Simulation summary

CdZn2SeTe2 (I-4m2)
functional: rSCAN
electron effective mass m*: 0.11 mₑ

marcasite-type ruthenium diphosphide (Pnnm, #58)
functional: DFT-r2SCAN
electron effective mass m*: 0.69 mₑ

ceria (CeO2) (Fm-3m), +1.5% biaxial strain in the (001) plane
functional: MS2
remark: doubtful
electron effective mass m*: 3.31 mₑ

rock-salt BaS (Fm-3m), -1% biaxial strain in the (001) plane
functional: GLLB-SC
remark: doubtful
electron effective mass m*: 0.45 mₑ

LiF (Fm-3m), at 12 GPa
functional: WC
electron effective mass m*: 0.95 mₑ

beta-silicon carbide, +3% biaxial strain in the (110) plane
functional: DFT (LDA)
electron effective mass m*: 0.29 mₑ
experimental value: unstrained SiC (cubic, F-43m): electron mass = 0.345 m_e (average mass at X valley)

cubic diamond (carbon), +1.6% uniaxial strain along [001], other dimensions held
functional: GLLB-SC
electron effective mass m*: 0.39 mₑ
experimental value: unstrained C (diamond, Fd-3m): electron mass = 0.386 m_e (single crystal, conductivity, time-resolved cyclotron resonance)

nitratine (NaNO3) (R-3c), at 2.5 GPa
functional: DFT (LDA)
electron effective mass m*: 2.62 mₑ

vacancy-ordered double perovskite Cs2SnCl6 (Fm-3m), +1% biaxial strain in the (001) plane
functional: DFT-PBEsol
electron effective mass m*: 0.56 mₑ

rock-salt LiCl (Fm-3m)
functional: DFT (LDA)
remark: doubtful
electron effective mass m*: 0.42 mₑ

tetragonal ordered Mg0.5Hg0.5S (P-4m2, #115), +2% biaxial strain in the (001) plane
functional: DFT-PBE
electron effective mass m*: 0.15 mₑ

rhombohedral ordered Sc0.5In0.5N (R3m, #160)
functional: rSCAN
electron effective mass m*: 0.22 mₑ

InGaAlP3 (P3m1)
functional: DFT-PBEsol
electron effective mass m*: 0.13 mₑ

rock-salt strontium selenide (Fm-3m, #225), -0.8% uniaxial strain along [110]
functional: DFT-PBEsol
remark: doubtful
electron effective mass m*: 0.37 mₑ

tetragonal lithium cyanamide (I4/mmm, #139), +1% uniaxial strain along [001]
functional: DFT-PBEsol
electron effective mass m*: 0.72 mₑ

In3GaP4 (P-4m2)
functional: DFT-PBEsol
electron effective mass m*: 0.06 mₑ

zinc-blende beryllium telluride, +1% uniaxial strain along [111], other dimensions held
functional: TASK
electron effective mass m*: 0.35 mₑ

cubic K3BrO (Pm-3m, #221)
functional: DFT-PBE
electron effective mass m*: 0.36 mₑ

cubic Li8Se3O (Pm-3m, #221)
functional: PBE+D3(BJ)
electron effective mass m*: 0.46 mₑ

rhombohedral magnesium cyanamide (R-3m, #166), +1.2% biaxial strain in the (0001) plane
functional: GLLB-SC
electron effective mass m*: 1.09 mₑ

K3Sb (P63/mmc)
functional: TASK
electron effective mass m*: 0.30 mₑ

rhombohedral AgNCO (R3m, #160)
functional: DFT-r2SCAN
electron effective mass m*: 0.65 mₑ

cubic BaF2 (Fm-3m), -1.5% uniaxial strain along [110]
functional: MS2
electron effective mass m*: 0.50 mₑ

cubic thallium hexafluorosilicate (Fm-3m, #225), on the lattice of K2SiF6
functional: DFT-PBEsol
electron effective mass m*: 0.47 mₑ

zinc-blende cadmium selenide, -2.4% uniaxial strain along [001]
functional: PW91
electron effective mass m*: 0.05 mₑ
experimental value: CdSe (F-43m): electron mass = 0.119 m_e (film, doped, 10.5 nm, 4.2 K, cyclotron resonance)

rhombohedral potassium dichloroiodate (R-3m, #166)
functional: DFT-r2SCAN
electron effective mass m*: 1.09 mₑ

rhombohedral magnesium germanium nitride (R-3m, #166)
functional: SCAN
electron effective mass m*: 0.41 mₑ

trigonal GaB2N2P (P3m1, #156), on the lattice of AlB2N2P
functional: DFT-PBEsol
electron effective mass m*: 0.40 mₑ

NaCl-type strontium oxide
functional: DFT-PBEsol
electron effective mass m*: 0.50 mₑ
experimental value: electron mass = 0.77 m_e (polaron, Hall mobility)

cubic ordered CsI0.75Cl0.25 (Im-3m, #229)
functional: DFT-PBE
electron effective mass m*: 0.30 mₑ

aluminum arsenide, at 2 GPa
functional: WC
electron effective mass m*: 0.30 mₑ
experimental value: AlAs (zincblende, F-43m) at ambient pressure: electron mass = 0.35 m_e (X minimum)

fluorite CdF2 (Fm-3m)
functional: PBE+SOC
electron effective mass m*: 0.38 mₑ
experimental value: electron mass = 0.4 m_e